| compound | symmetry | case | method | remark | volume [Å³/atom] | expt. |
|---|---|---|---|---|---|---|
| PtPd3Ni4 | I4/mmm | - | EAM (force field) | - | 13 | - |
| NbMnAl | P63/mmc | spins alternating (0001) planes | DFT-HSE06 | - | 17 | - |
| Cd2HgZnSe4 | Pm | - | DFT-PBEsol | - | 27 | - |
| Pt3ZrTeSe7 | P3m1 | at 1 GPa | GFN1-xTB (tight binding) | doubtful: it relaxed to a cell whose proportions differ from the given one's by over 8% | 20 | - |
| Zr5Cu3 | P4/mmm | - | EAM (force field) | - | 19 | - |
| Rb3CrTe4 | I-43m | - | MACE-MPA-0 (machine-learned potential) | - | 44 | - |
| BaCaAg2Te2F2 | P4mm | - | DFT (LDA) | - | 21 | - |
| zinc aluminate spinel | - | +2.4% biaxial strain in the (111) plane | PET-MAD-S 1.6 (machine-learned potential) | - | 10 | unstrained ZnAl2O4 (Fd-3m): volume 9.44 Å³/atom (diffraction) |
| La2NiVO6 | R-3 | at 3 GPa | DFT-PBEsol | - | 11 | - |
| Y6WO12 | R-3 | - | PET-OMAD-S (machine-learned potential) | - | 13 | volume 13.48 Å³/atom (diffraction) |
| AgCrTe2 | Cm | - | DFT-r2SCAN | not the ground state | 26 | - |
| Ta12RhAuSb2 | Pmm2 | +1.6% biaxial strain in the (001) plane | DFT-HSE06 | - | 18 | - |
| BaPtPb3 | I4mm | - | DFT-HSE06 | - | 30 | - |
| DySH | P-6m2 | - | MACE-MPA-0 (machine-learned potential) | - | 15 | - |
| Mg4Au3Sb | I4/mmm | - | PET-MAD-S 1.6 (machine-learned potential) | doubtful: it relaxed to a cell whose proportions differ from the given one's by over 8% | 19 | - |
| SmAu2Ge2 | I4/mmm | - | DFT-r2SCAN | - | 21 | - |